Simulation summary

According to r²SCAN, NiRhCu₃ (Cc) has a Ni local moment of 0.52 μB and a Rh local moment of 0.30 μB.

According to r²SCAN+U, CuMn₂Ti₃(PO₄)₆ (P1) has a Cu local moment of -0.76 μB.

At the r²SCAN level, cubic GaV₄S₈ shows a V local moment of 1.15 μB. In experiments on GaV4S8 (rhombohedral lacunar spinel, R3m), the ordered moment is 0.22 μB (for V, 1.5 K, powder neutron diffraction).

According to r²SCAN+rVV10, Rb₃PaSb₃Se₈ (R-3m) has a Pa local moment of 0.97 μB.

According to r²SCAN, cubic double perovskite Ba₂CaReO₆ has a Re local moment of 0.45 μB.

According to r²SCAN, MgPaF6 (I4/m) has a Pa local moment of 0.79 μB.

According to r²SCAN+rVV10, KTcH2F8 (P-1) has a Tc local moment of 1.06 μB.

According to r²SCAN, Fe10GaAl5 (I422) has a Ga local moment of -0.07 μB.

According to r²SCAN+rVV10, NaCeSe₂ (R-3m) has a Ce local moment of 1.01 μB.

At the r²SCAN+U level, MnGaTeO₆ (C2/c) shows a Mn local moment of 3.47 μB.

At the r²SCAN level, Co₄NiPt₃ (Immm) shows a Ni local moment of 0.91 μB.

According to r²SCAN+U, RaLa2Mn2O7 (I4/mmm) has a Mn local moment of 3.53 μB.

At the r²SCAN level, CeCuAs₂ (P4/nmm) shows a Ce local moment of 0.78 μB.

At the r²SCAN level, MnAs₃ (Pnma) shows a Mn local moment of 3.67 μB.

According to r²SCAN+U+rVV10, TlPbMnCl6 (P1) has a Mn local moment of 3.75 μB.

At the r²SCAN+U level, Ac₂Pu₂O₇ (Fd-3m) shows a Pu local moment of 3.59 μB.

At the r²SCAN level, NiRu₄Ir₅ (P4/mmm) shows a Ni local moment of 0.46 μB.

At the r²SCAN+rVV10 level, UPoO (P4/nmm) shows a U local moment of 1.77 μB, a Po local moment of -0.09 μB and an O local moment of -0.05 μB.

At the r²SCAN+U level, Cr₄WF₁₂ (I4/mmm) shows a Cr local moment of 3.09 μB and a W local moment of 1.13 μB.

According to r²SCAN, RaAm(PO₄)₂ (C2/c) has an Am local moment of 4.81 μB.

According to r²SCAN+U, InCrVF₆ (P312) has a Cr local moment of 2.45 μB and a V local moment of 2.27 μB.

At the r²SCAN+U+rVV10 level, KCdMnCl₆ (C2/c) shows a Mn local moment of 3.79 μB.

According to r²SCAN, Rb₂FePu₃O₁₂ (C2/m) has a Fe local moment of 3.70 μB.

At the r²SCAN+rVV10 level, C₁₃H₁₂ClCuN₉S (Cmc2₁) shows a Cu local moment of 0.69 μB.